r2SCAN meta-GGA predicts that AlHfF7 (space group No. 4) has a crystal density of 5.39 g/cm3, an energy above the convex hull of competing phases of 15 meV atom⁻¹ and a cohesion energy of 5.76 eV per atom.
DFT (PBE) predicts that TiNbMo (space group No. 164) has a crystal density of 7.85 g/cm3, an energy above the convex hull of competing phases of 49 meV atom⁻¹, a cohesion energy of 6.21 eV per atom and a DOS at E_F of 1.66 per eV per atom.
r2SCAN meta-GGA gives PrMg5Pt3 (space group Amm2) a ΔH_f of -0.78 eV per atom.
r2SCAN meta-GGA gives SnWO4 (stannous tungstate) (space group No. 52) an atomic volume of 13.8 Å3/atom. When it is measured, the volume is 13.65 Å³/atom (diffraction).
r2SCAN+rVV10 gives GaO (gallium(II) oxide) (space group No. 194) a calculated bandgap energy of 1.70 eV.
PBEsol+DMFT at 1200 K with a fixed double counting gives PrMnCo4 (space group P-6m2) (double counting: fixed, kelvin: 1200) (remark: 4f levels left out) a magnetic-ion share of the DMFT DOS at the gap edge where that share is smaller (0 if gapless or if a wide band sets the gap) of 0.0 %.
DFT (PBE) gives TaOI2 (space group No. 12) a crystal density of 5.94 g/cm3, an energy above the convex hull of competing phases of -14 meV atom⁻¹ and a cohesion energy of 4.79 eV per atom.
r2SCAN meta-GGA predicts that AlPO4 (aluminum orthophosphate) (space group No. 70) has an atomic volume of 20.9 Å3/atom. Measurements on AlPO4 (P3121) find a volume of 12.86 Å³/atom (diffraction).
r2SCAN meta-GGA predicts that Rb2Li2SnO4 (space group No. 12) has a magnetization M of 0.00 μ_B/atom.
r2SCAN meta-GGA gives LaPt2Ge2 (space group No. 139) an atomic volume of 19.7 Å3/atom.
a learned potential, which relaxed it where DFT didn't predicts that La3Sn2Si (space group No. 62) has a volume from machine-learning force field relaxation without DFT refinement of 29.43 Å3/atom, a formation energy after relaxation with a machine-learned potential only of -0.784 eV per atom and an energy above hull (E_hull) from relaxation with only a machine learning interatomic potential of 102 meV atom⁻¹.
r2SCAN meta-GGA predicts that Sr2ZnSi (space group No. 160) has a crystal density of 3.42 g/cm3, a cohesion energy of 2.83 eV per atom and a DOS at E_F of 0.30 per eV per atom.
r2SCAN+rVV10 gives TlHgF3 (space group No. 62) an atomic volume of 16.6 Å3/atom.
r2SCAN meta-GGA gives Ac4O5Te (space group No. 82) a crystal density of 8.34 g/cm3, an energy above the convex hull of competing phases of 85 meV atom⁻¹ and a cohesion energy of 6.41 eV per atom.
DFT (PBE) gives Ca2PH (space group No. 227) a magnetization M of 0.00 μ_B/atom.
HSE06 hybrid DFT gives Rb2MgBr4 (space group I4/mmm) a calculated bandgap energy of 5.04 eV.